Simulation summary

| Crystal | Symmetry | Functional | Result | observed |
|---|---|---|---|---|
| Ti4Co7Ge6 | Im-3m | DFT-PBEsol | a 7.554 Å; ρ 8.012 g/cm³; average nearest-neighbour interatomic distance 2.433 Å | - |
| PbHfO3 | Imma | DFT-r2SCAN | a 5.806 Å; b-axis length 8.147 Å; c lattice constant 5.834 Å; ρ 10.44 g/cm³; average nearest-neighbour interatomic distance 2.184 Å; shortest Pb–X distance (X any atom) 2.609 Å | - |
| CdB2CGe | Pmn21 | DFT-PBEsol | a 2.827 Å; b-axis length 10.48 Å; c lattice constant 4.615 Å; ρ 5.309 g/cm³; average nearest-neighbour interatomic distance 1.933 Å | - |
| orthorhombic molybdenum digermanide | - | DFT-PBE | a 6.398 Å; b-axis length 3.475 Å; c lattice constant 8.635 Å; ρ 8.346 g/cm³; average nearest-neighbour interatomic distance 2.606 Å | a = 6.343, b = 3.451, c = 8.582 Å (diffraction, on the paper's own axes); MoGe2 (β, MoSi2 type, I4/mmm): density 8.91 g/cm³ (calculated from X-ray cell) |